First-principles data

## cubic KNbO3
PBE results
volume: 13.1 Å³ per atom
experiment: KNbO3 (P4mm): volume = 12.98 Å³/atom (diffraction)

## Cs2NaBiCl6 in Fm-3m
LAK results
volume: 31.7 Å³ per atom
experiment: volume = 31.87 Å³/atom (298 K, diffraction)

## Pb4(BO3)2(SO4) in P21/c, on the r2SCAN structure
PBE0 results
calculated band gap: 4.92 eV
experiment: band gap = 4.03 eV (monoclinic)

## CaZn2N2 in P-3m1
PBE results
formation energy: -0.36 eV per atom